Simulation summary

As measured, NiPS3 (C2/m) has a band gap of 1.8 eV (monoclinic layered, single crystal, spectroscopic ellipsometry). We ran vdW-DF on nickel thiophosphate in C2/m and found that its calculated largest gap near E_F is 0.618 eV and its calculated gap between the highest occupied and lowest unoccupied levels is 0.618 eV.